Simulation summary

Ga₃YS₆ [R-3] by DFT-r2SCAN => modulus of rigidity 34 GPa, elastic modulus 88 GPa
CuMg2AlSe4 [I-42m] by DFT-r2SCAN => modulus of rigidity 22 GPa, elastic modulus 59 GPa
Nb₈ScGd₇O₃₂ [C2] by DFT-r2SCAN => modulus of rigidity 59 GPa, elastic modulus 155 GPa
NiBa₃O₅ [I4/mcm] by DFT-r2SCAN => modulus of rigidity 35 GPa, elastic modulus 92 GPa
Ru2IrO6 [P321] by DFT-r2SCAN => modulus of rigidity 87 GPa, elastic modulus 235 GPa
simple cubic BiBaO₃ by r2SCAN+rVV10 => modulus of rigidity 66 GPa, elastic modulus 170 GPa
δ-Cr by DFT-r2SCAN => modulus of rigidity 125 GPa, elastic modulus 325 GPa [expt.: Cr (Im-3m): shear modulus 115 GPa (handbook value), Young's modulus 289 GPa (293 K)]
Na2In2SiS6 [Cc] by r2SCAN+rVV10 => modulus of rigidity 10 GPa, elastic modulus 27 GPa
GaNbGe [Cmcm] by r2SCAN+rVV10 => modulus of rigidity 99 GPa, elastic modulus 243 GPa
Cu2InBSe4 [I-4] by r2SCAN+rVV10 => modulus of rigidity 32 GPa, elastic modulus 85 GPa
MgRu2O6 [P-31m] by DFT-r2SCAN => modulus of rigidity 65 GPa, elastic modulus 166 GPa
Al₃YN₄ [Cm] by DFT-r2SCAN => modulus of rigidity 64 GPa, elastic modulus 171 GPa
C15 Ni₂Gd by DFT-r2SCAN => modulus of rigidity 49 GPa, elastic modulus 131 GPa
V4AlGeC2 [P-6m2] by DFT-PBEsol => modulus of rigidity 131 GPa, elastic modulus 322 GPa
Ti₄BN₂ [Cmcm] by DFT-r2SCAN => modulus of rigidity 147 GPa, elastic modulus 365 GPa
VGe [P2₁3] by DFT-r2SCAN => modulus of rigidity 79 GPa, elastic modulus 204 GPa